* NaTbS$_2$ [#166], (11-20) slab, 4.0-Å-thick slab: hybrid DFT (HSE06) calculated energy band gap 3.90 eV
* In$_2$AlAs$_3$ [#5], (100) slab, 12.6-Å-thick slab: HSE12 electron affinity 3.78 eV
* Hf4CN3 [P-3m1]: r2SCAN+D3(BJ)-ATM E$_{form}$ -1.68 eV/atom
* ScSiTe3 [P-31m]: PET-OMat-S+D3(BJ) (machine-learned potential) Hill-averaged shear modulus G$_H$ 19.70 GPa, Hill-averaged Young's modulus 48.07 GPa, elastic stiffness coefficient c$_{11}$ 75.32 GPa, elastic stiffness coefficient c$_{12}$ 16.11 GPa, elastic stiffness coefficient c$_{13}$ 14.15 GPa, elastic stiffness coefficient c$_{33}$ 34.99 GPa
* MoCu$_4$Ni$_3$ [#25]: DFT (PBEsol) compression modulus 199 GPa
* TaSn$_2$S$_3$Se$_3$ [#156], neutral Ta vacancy, 36-atom cell, μ$_i$ = μ$_i$(pure element): r2SCAN+D3(BJ) formation energy E$_f$ 3.16 eV
* LaCo$_4$Ga [#187]: hybrid DFT (HSE06) (remark: doubtful: the cells may be in different spin or electronic states, so their differences needn't come from the stated change) electronic density of states near the Fermi level (within about 0.4 eV) 0.291 states/eV per atom, DOS spin polarization near E$_F$ -10.14 %, maximum site-projected spin moment 2.109 Bohr magnetons; vs experiment: LaCo4Ga (alloy, P6/mmm): ordered moment = 0.6 μB (for Co, 293 K, neutron powder diffraction)
* Sr$_3$Ag$_2$In$_9$ [#12], neutral In antisite on the Sr site (17-fold site), 28-atom cell, μ$_i$ = μ$_i$(pure element): PET-OMAD-S (machine-learned potential) formation energy E$_f$ 1.97 eV
* BaCuAlSi$_2$ [#119], substitutional As on the Si site, sublattice concentration 1/10: optB88-vdW electronic density of states near the Fermi level (within about 0.4 eV) 0.333 states/eV per atom
* Al$_5$Ga$_3$Sb$_4$As$_4$ [#8]: hybrid DFT (HSE06) lattice parameter along the a axis 14.55 Å, length of lattice vector b 8.413 Å, c-axis length 8.475 Å, ρ 4.414 g/cm³, nearest-neighbor distance averaged over all atoms 2.525 Å, β (conventional cell) 124.9 degrees
* Hf2TiInN [P4/mmm], neutral O interstitial, 30-atom cell, from the pure elements: TM (remark: doubtful: it includes the strain energy of another functional's geometry) formation energy E$_f$ -3.54 eV
* InRhBr$_6$ [#5]: TASK (remark: doubtful) hole effective mass (harmonic mean over directions) 2.241 m0
* Hg2Al5In3Sb8Te2 [Pm]: DFT (r2SCAN) electron effective mass m* 0.06 m0
* MoPbO$_4$ [#109]: DFT (PBEsol) (remark: doubtful: the cell and its end members may not have kept one structure) E$_{mix}$ (ref. PbO$_2$ and MoO$_2$, both P42/mnm) -243.5 meV per atom
* Ba$_3$ScO [#221]: LAK electronic density of states near the Fermi level (within about 0.4 eV) 1.433 states/eV per atom
* Mn$_5$Fe, film with its surfaces parallel to the (010) planes, film thickness ~11 Å: DFT (PBEsol) (remark: doubtful) lattice parameter along the a axis 3.436 Å, length of lattice vector b 3.493 Å, nearest-neighbor distance averaged over all atoms 2.420 Å, thickness t measured between outermost atomic centres 8.692 Å
* V$_2$Al$_3$ [#83]: SevenNet-l3i5 (machine-learned potential) (remark: without LO-TO splitting) ω$_{max}$(Γ) 346 cm^-1
* Mg$_2$Zn$_6$S$_2$Te$_5$I [#1], two dopants in close proximity: DFT (r2SCAN) closest separation of the I atom pair 4.162 Å
* Zr2Ga [P63/mmc], neutral Ga vacancy, 36-atom cell: hybrid DFT (HSE06) electronic density of states near the Fermi level (within about 0.4 eV) 0.761 states/eV per atom
* SrAgCu [#119], (100) slab, 6.4-Å-thick slab: hybrid DFT (HSE06) calculated energy band gap 0.00 eV
* LaYPS [#160], substitutional Te on the S site, sublattice concentration 1/7: DFT (PBEsol) electronic density of states near the Fermi level (within about 0.4 eV) 0.355 states/eV per atom
* trilithium arsenide [#194], (0001) slab, 7.8-Å-thick slab: evGW0@r2SCAN calculated direct gap E$_g$,dir 2.674 eV
* double perovskite barium holmium niobate: HISS calculated energy band gap 5.28 eV
* Mn$_2$Fe$_4$GeGa [#38]: MS-PBEl magnetization M 1.22 μB per atom
* MgY$_2$F$_8$ [#12], (001) slab, 4.3-Å-thick slab: HISS electron affinity 1.43 eV
* Mg4ZnGa, (110) film, about 12 Å thick, with In for the outermost Ga: HSE12 (remark: doubtful) electronic density of states near the Fermi level (within about 0.2 eV) 0.324 states/eV per atom
* Hf2Nb4CN5 [P3m1], neutral Nb vacancy (site 1 of 4), 48-atom cell, from the pure elements: DFT (r2SCAN) formation energy E$_f$ 4.20 eV
* nickel(II) aluminate [#141], substitutional Hf on the Al site, sublattice concentration 1/8: DFT (PBEsol) (remark: doubtful) energy of substitution -0.52 eV
* rock-salt yttrium(III) nitride [#225], substitutional Si on the N site, sublattice concentration 1/27: DFT (r2SCAN) (remark: doubtful: the moment doesn't fit the electron count, so bands are partly filled on this k-mesh) net spin magnetization integrated over the cell 0.778 Bohr magnetons, maximum site-projected spin moment 0.259 Bohr magnetons
* Sc$_8$P$_3$S$_4$ [#12], substitutional Se on the P site (site 2 of 2), sublattice concentration 1/6: hybrid DFT (HSE06) electronic density of states near the Fermi level (within about 0.4 eV) 0.330 states/eV per atom
* Nb$_2$Ru [#139]: MACE-MPA-0 (machine-learned potential) softest optical mode frequency at q = 0 (negative if unstable) 144.9 cm^-1
* NbMoS$_3$Se [#8], 2D sheet, 2 monolayers: DFT-LDA workfunction 6.06 eV